| Compound | Symmetry | System | Method | Result | experiment |
|---|---|---|---|---|---|
| GaB2N2P | P3m1 | - | DFT (PBEsol) | bulk modulus B 209 GPa | - |
| YKS2 | R-3m | uniaxially strained by +3% along [1-100] | mBJ | computed bandgap energy 3.40 eV | YKS2 (R-3m): band gap 4.01 eV (doped, band edge in photoluminescence excitation) |
| Al3Sc2YN6 | C2/m | (001) in-plane biaxial strain of -1% | DFT (r2SCAN) | electron band mass 0.38 m_0 | - |
| SnSSe | - | 2D sheet | RPBE | IP 6.05 eV | - |
| ordered In0.5Ga0.5Se | P3m1 | uniaxially strained by -1.5% along [11-20] | rev-vdW-DF2 | computed lowest direct bandgap 0.343 eV | - |
| Ti2ZrN3 | C2/m | - | DFT (r2SCAN) | electronic density of states near the Fermi level (within about 0.4 eV) 0.388 states/eV per atom | - |
| Sn2SrBa3O8 | Amm2 | - | MACE-MPA-0 (machine-learned potential) | average volume per atom 16.6 Å³ per atom | - |
| Al3PAsSb | Cm | - | DFT (PBE) | bulk modulus B 65 GPa | - |